Computed values

formula	space group	case	functional	remark	result	measured
SrCa6Cd	P4/mmm	-1.6% biaxial strain in the (001) plane	DFT (PBEsol)	-	a-axis length 5.526 Å; c-axis length 9.750 Å; D_calc 2.457 g cm⁻³; mean distance to the closest neighbouring atom 3.568 Å; shortest Cd–neighbor distance in the first coordination shell 3.454 Å; largest Cd–ligand distance in the first coordination shell 3.454 Å	-
tetragonal RbSr3AsSe2	P4/mmm, tetragonal	-	r2SCAN meta-GGA	-	a-axis length 6.499 Å; c-axis length 6.153 Å; D_calc 3.713 g cm⁻³; mean distance to the closest neighbouring atom 3.101 Å; shortest As–neighbor distance in the first coordination shell 3.076 Å; largest As–ligand distance in the first coordination shell 3.250 Å	-
rhombohedral RbLaS2	R-3m, rhombohedral	-1.6% uniaxial strain along [0001]	DFT (PBEsol)	-	a-axis length 4.282 Å; c-axis length 22.27 Å; D_calc 4.063 g cm⁻³; mean distance to the closest neighbouring atom 2.994 Å; shortest Rb–neighbor distance in the first coordination shell 3.329 Å; largest Rb–ligand distance in the first coordination shell 3.329 Å	unstrained RbLaS2 (α-NaFeO2 type, R-3m): a = 4.292, c = 22.89 Å (X-ray diffraction)
LiIn	P4/mmm	-	DFT (PBEsol)	doubtful: the k-mesh, or the interpolation on it, may be too coarse	a-axis length 3.394 Å; c-axis length 3.239 Å	-
tetragonal CrFeCuGa	P4mm, tetragonal	at 16 GPa	DFT (PBE)	-	a-axis length 2.843 Å; c-axis length 5.818 Å; D_calc 8.516 g cm⁻³; mean distance to the closest neighbouring atom 2.447 Å; shortest Ga–neighbor distance in the first coordination shell 2.433 Å; largest Ga–ligand distance in the first coordination shell 2.843 Å	-
PbZrS3	Pnma	-	DFT (PBE)	-	a-axis length 9.330 Å; b-axis length 3.817 Å; c-axis length 14.08 Å; D_calc 5.227 g cm⁻³; mean distance to the closest neighbouring atom 2.593 Å; shortest S–neighbor distance in the first coordination shell 2.530 Å	a = 9.013, b = 3.766, c = 13.924 Å (diffraction, on the paper's own axes)
orthorhombic AlB5N6	Amm2, orthorhombic	at 8 GPa	rev-vdW-DF2	-	a-axis length 5.853 Å; b-axis length 2.573 Å; c-axis length 13.69 Å; D_calc 2.659 g cm⁻³; mean distance to the closest neighbouring atom 1.467 Å; shortest Al–neighbor distance in the first coordination shell 1.664 Å	-
AlB2N3	R32	-	DFT (PBE)	-	a-axis length 4.695 Å; c-axis length 18.61 Å; D_calc 2.541 g cm⁻³; mean distance to the closest neighbouring atom 1.530 Å	-